MgInCu3Ag (R3m); PET-OMAD-S (machine-learned potential); volume 15.3 Å³ per atom
ordered In0.25Ga0.75N (Pmm2); GFN1-xTB (tight binding); volume 13.8 Å³ per atom
Mo6N (P-31m); r2SCAN; volume 14.3 Å³ per atom
alpha-TiPt, +1.5% [001] uniaxial strain; HSE06; volume 15.4 Å³ per atom [measured: unstrained TiPt (Pm-3m): volume 16.26 Å³/atom (diffraction)]
platinum monogermanide (PtGe) (P2_13); PBEsol; volume 16.1 Å³ per atom [measured: PtGe (Pnma): volume 16.14 Å³/atom (diffraction)]
Li2PtIn (F-43m); SevenNet-l3i5 (machine-learned potential); volume 16.3 Å³ per atom
ordered Ga0.8Al0.2N (I-4m2); vdW-DF2; volume 12.2 Å³ per atom
V4NbC4 (I4/m); PBEsol; volume 10.1 Å³ per atom
K3ZnF6 (P-1), (001)-plane biaxial strain: -3%; PBEsol; volume 15.9 Å³ per atom
CaPb4Se4S (I4/m); PBEsol; volume 27.4 Å³ per atom
Ru5RhAl6 (P4/mmm); PET-OMat-S (machine-learned potential); volume 13.6 Å³ per atom
ordered Ba0.8Sr0.2Te (I4/mmm); PET-OMat-S (machine-learned potential); volume 43.3 Å³ per atom
CrB-type tantalum monoboride; LDA; volume 11.0 Å³ per atom [measured: volume 11.21 Å³/atom (diffraction)]
HfZrMoZn (P4mm); LDA; volume 17.3 Å³ per atom
potassium cuprate(III) (KCuO2) (Cmcm); PBEsol+D3(BJ); volume 16.2 Å³ per atom [measured: volume 17.39 Å³/atom (diffraction)]
Ga2S3 (R-3); WC; volume 18.9 Å³ per atom [measured: Ga2S3 (Cc): volume 21.34 Å³/atom (294 K, diffraction)]